Simulation summary

Q: What does PET-OMat-S (machine-learned potential) give for AlAs₇B₆ [R3, no. 146] (remark: without LO-TO splitting)?
A: The highest zone-center phonon is 655 cm-1.

Q: What does DFT (r2SCAN) give for SnTe₄Y₄ [C2/m, no. 12] (-1.5% biaxial strain in the (100) plane)?
A: The longest distance from Y to its first shell of neighbours is 3.144 Å and the strain normal to the (100) plane is 1.094 %.

Q: What does DFT (r2SCAN) give for AlNiPdSiSr [Pma2, no. 28] (on the lattice of SrNiPdGaSi)?
A: The density of states within about 0.4 eV of the Fermi level is 0.590 states/eV per atom.

Q: What does DFT (r2SCAN) give for MnO₄S [Cmcm, no. 63] (-1.2% biaxial strain in the (001) plane)?
A: The lowest optical phonon at the zone centre (negative if imaginary) is 81.34 cm⁻¹.

Task: estimate the hybrid DFT (HSE06) result for AlCu₅Zn₄ [P4/mmm, no. 123] (remark: doubtful: it includes the strain energy of another functional's geometry).
Answer: formation energy -0.1 eV/atom

Task: estimate the CAM-B3LYP result for As₄BaCaMg₄ [Cmmm, no. 65].
Answer: onset of strong absorption (10 per μm) 4.558 eV, reflectance at 589 nm 20.10 %, refractive index at 589 nm 2.626, extinction coefficient at 589 nm 0.000, refractive index at 193 nm 3.028 and extinction coefficient at 193 nm 2.314

Q: What does PET-OMat-S (machine-learned potential) give for Ni₃RuV₂ [P4/mmm, no. 123] (remark: without LO-TO splitting)?
A: The highest zone-center phonon is 265 cm-1.

Q: What does mBEEF give for Ni₂Zr [Fd3̄m, no. 227]?
A: The density of states within about 0.2 eV of the Fermi level is 0.922 states/eV per atom.

Q: What does DFT (PBEsol) give for C₃Si₅ [P4̄m2, no. 115] (at 6 GPa) (remark: doubtful)?
A: The density of states within about 0.2 eV of the Fermi level is 0.247 states/eV per atom.

Q: What does CHGNet 0.3.0 (machine-learned potential) give for CrN₂W [Cm, no. 8] (-2.25% biaxial strain in the (001) plane)?
A: The volume is 9 Å³/atom.

Q: What does DFT (PBEsol) give for Hf₂N₃W₂ [Imm2, no. 44] (-3% biaxial strain in the (010) plane, other dimensions held)?
A: The density of states within about 0.2 eV of the Fermi level is 0.423 states/eV per atom, the energy relative to the unstrained cell is 58.11 meV/atom and the mean in-plane stress, positive in tension is -28.63 GPa.

Q: What does r2SCAN+D3(BJ) give for C2H7N3O2 [P-1] (+2.4% biaxial strain in the (010) plane, other dimensions held)?
A: The electron effective mass is 3.50 m_e.

Task: estimate the DFT (PBEsol) result for InGa2BN4 [P-4m2].
Answer: electron effective mass 0.19 m_e

Task: estimate the HSE06+D3 result for CI₂Sc₂ [P3̄m1, no. 164] (-1.5% biaxial strain in the (0001) plane, other dimensions held).
Answer: calculated band gap 0.5 eV

Q: What does DFT (PBEsol) give for CuFe₂InS₄ [I4̄2m, no. 121] (-0.75% biaxial strain in the (001) plane)?
A: The strain normal to the (001) plane is 1.145 %.

Q: What does DFT (PBEsol) give for Mo₂Ru [I4/mmm, no. 139]?
A: The volume is 15 Å³/atom.

Task: estimate the EAM (force field) result for CuNi₅ [P6̄m2, no. 187].
Answer: shear modulus (Hill average) 71.66 GPa, Young's modulus (Hill average) 185.0 GPa, elastic constant C11 285.0 GPa, elastic constant C12 125.8 GPa, elastic constant C13 68.64 GPa and elastic constant C33 246.1 GPa

Q: What does DFT (PBEsol) give for rock salt CuO?
A: The density of states within about 0.2 eV of the Fermi level is 0.713 states/eV per atom, the mean Fermi velocity is 4.757 10⁵ m/s, the shear modulus (Hill average) is 40.98 GPa, the Young's modulus (Hill average) is 115.4 GPa, the elastic constant C11 is 249.6 GPa and the elastic constant C12 is 187.0 GPa.
In the lab, CuO (C2/c) shows a shear modulus of 47 GPa (polycrystal, measured elastic data extrapolated to full density) and a Young's modulus of 125 GPa (polycrystal, measured elastic data extrapolated to full density).

Task: estimate the rVV10 result for TaNbPdTe6 [Cm].
Answer: density of states within about 0.2 eV of the Fermi level 0.307 states/eV per atom

Q: What does DFT (PBEsol) give for B₄Cr₂InNb [Pmmm, no. 47] (remark: without LO-TO splitting)?
A: The highest zone-center phonon is 864 cm-1.

Task: estimate the DFT (PBEsol) result for InMnTa₂ [P4/mmm, no. 123] (remark: without LO-TO splitting).
Answer: highest zone-center phonon 234 cm-1

Q: What does hybrid DFT (HSE06) give for Al₃Co₂W₃ [P6̄2m, no. 189] (+1.2% biaxial strain in the (11-20) plane)?
A: The density of states within about 0.2 eV of the Fermi level is 0.380 states/eV per atom, the energy relative to the unstrained cell is 4.188 meV/atom and the mean in-plane stress, positive in tension is 3.956 GPa.

Q: What does r2SCAN+rVV10 give for CoGe₂IrTi₂ [Pmc2₁, no. 26]?
A: The volume is 14 Å³/atom.

Q: What does DFT (PBEsol) give for CoSi₂V₅ [P4̄m2, no. 115]?
A: The formation energy is -0.5 eV/atom.

Task: estimate the EAM (force field) result for Al₇Cu₅ [Amm2, no. 38].
Answer: bulk modulus 99 GPa

Task: estimate the r2SCAN+D4 result for C₂H₄N₂S₂ [P2₁/c, no. 14].
Answer: volume 12 Å³/atom

Q: What does MS2 give for ZrPd2Cu [I4/mmm] (-4.5% biaxial strain in the (110) plane)?
A: The density of states within about 0.2 eV of the Fermi level is 0.407 states/eV per atom and the mean Fermi velocity is 4.834 10⁵ m/s.

Q: What does DFT (PBEsol) give for RbHg4P3 [R-3m]?
A: The volume is 25 Å³/atom.

Q: What does hybrid DFT (HSE06) give for Bi₂CoO₉Sr₃ [P3̄m1, no. 164] (remark: doubtful)?
A: The formation energy is -1.7 eV/atom.

Q: What does SevenNet-0 (machine-learned potential) give for HfVIr6 [Fm-3m]?
A: The bulk modulus is 293 GPa.

Q: What does hybrid DFT (HSE06) give for Cr₃Ge₂Mn₃ [R32, no. 155]?
A: The calculated band gap is 0.0 eV.

Task: estimate the hybrid DFT (HSE06) result for Ag₂Br₂Cl₂Mg [Cmmm, no. 65] (remark: doubtful).
Answer: hole mass (harmonic mean over directions) 0.599 m_e